Computed values

formula	symmetry	case	method	remark	result	expt.
tetragonal LaOF	P4/nmm	-	BLYP	-	computed E_g^dir 4.535 eV	-
YPbAsI2	P-6m2	-	optB88-vdW	-	formation energy -0.72 eV/atom	-
Cu3Ba2O4Cl2	I4/mmm	-	r2SCAN	doubtful: it includes the strain energy of another functional's geometry	formation energy -1.73 eV/atom	-
SiF4	-	ultrathin sheet	PET-OMat-S (machine-learned potential)	-	lowest zone-centre optic mode frequency (negative when imaginary) 147.8 1/cm	-
ordered WS1.5Se0.5	Cm	uniaxial strain ε = -0.5% along [010]	PBE	-	computed E_g^dir 1.492 eV	-
PbCsCl3	Pnma	at the lattice parameters of CsPbBr3	PBE0@PBE	-	computed band gap 4.98 eV	-
Zn2Cd4S3Se3	P3m1	-	PET-OMat-S (machine-learned potential)	-	lowest zone-centre optic mode frequency (negative when imaginary) 24.79 1/cm	-
MoCaTe2Cl	I-4m2	-	optB88-vdW	-	computed band gap 0.00 eV	-
ordered Si0.25Ge0.75C	P-43m	-	PBEsol	-	atomic volume 11.5 Å^3/atom	-
InCuSSe	R3m	uniaxial strain ε = +0.5% along [11-20]	PET-MAD-S 1.6 (machine-learned potential)	-	atomic volume 22.7 Å^3/atom	-
MnI2	P-3m1	at 2 GPa	r2SCAN	not the ground state	highest spin moment of any atom 4.354 μB	MnI2 (CdI2 type, P-3m1) at ambient pressure: ordered moment = 4.6 μB (for Mn, helimagnetic phase)
SnSrO3	Imma	-	PET-MAD-S 1.6 (machine-learned potential)	-	atomic volume 13.3 Å^3/atom	SnSrO3 (Pnma): volume = 13.07 Å³/atom (diffraction)